* CoHg3O4 [Cm]: DFT (LDA) net magnetic moment μ 0.00 Bohr magnetons per atom
* ZrWMo2S8 [Pmm2, no. 25]: optB88-vdW V/N 19.4 A^3/atom
* PdNi3Si4 [Pm, no. 6]: DFT-PBE density of states N(E) averaged over approximately E_F ± 0.2 eV 0.263 states/eV per atom
* ZrSeS [P213, no. 198]: DFT-PBEsol volumetric mass density 5.208 g/cc, average nearest-neighbor distance ⟨d_NN⟩ 2.589 Å, a 6.366 Å, ⟨d_NN⟩ (Se site, 3-fold coordination) 2.712 Å
* Si8C7Ge [Pm, no. 6]: PET-OMAD-S (machine-learned potential) ΔE_f -0.05 eV/atom
* Cd2Mn2O7 [Fd-3m]: DFT-PBEsol (remark: doubtful) ΔE_f -1.36 eV/atom
* Cs3KAg2As2 [Pm, no. 6]: DFT-PBE calculated E_gap 0.90 eV
* OsAl2 [I4/mmm, no. 139]: DFT-PBE V/N 14.1 A^3/atom
* xifengite (Fe5Si3), ε_biax = -3.6% in the (0001) plane: PET-OMat-S (machine-learned potential) strain-induced change in total energy 36.87 meV/atom, mean in-plane stress σ_∥ (positive = tensile) -14.91 GPa
* Fe3RhN [Pm-3m]: HSE03 net magnetic moment μ 2.00 Bohr magnetons per atom; vs observed: net moment 1.66 μB/atom (from the saturation magnetisation)
* vacancy-ordered double perovskite caesium hexachloroplatinate, ε_[111] = +1%, uniaxial: PET-MAD-S 1.6 (machine-learned potential) strain-induced change in total energy 0.177 meV/atom, uniaxial stress (tension positive) 0.189 GPa
* β-divanadium hydride [C2/m, no. 12], ε_biax = -3% in the (001) plane: DFT-PBE maximum first-shell bond length around hydrogen 1.799 Å, lattice strain Δd/d_0 of the (001) planes 3.209 %
* CrTiVN3 [P-3m1]: PET-OMat-S (machine-learned potential) C44 159.1 GPa, Poisson's ratio from the Hill-averaged bulk and shear moduli 0.279, polycrystalline longitudinal sound velocity 8.484 km/s, isotropic aggregate V_S 4.697 km/s, θ_D from elastic constants 748.1 K
* ThAu [Cmcm, no. 63]: MACE-MPA-0 (machine-learned potential) (remark: without LO-TO splitting) highest-frequency Γ mode without LO–TO splitting 101 cm-1
* Mo3ReS7Se [P3m1, no. 156]: PBE+D3(BJ) density of states N(E) averaged over approximately E_F ± 0.4 eV 0.274 states/eV per atom, spin polarization around the Fermi energy 15.63 %, max. atomic spin moment m_s 0.364 μ_B
* cubic strontium titanium oxide [Pm-3m, no. 221], uniaxially strained by +1.5% along [001], zero transverse strain: rigid-ion Morse (force field) strain-induced change in total energy 2.049 meV/atom, uniaxial stress (tension positive) 3.537 GPa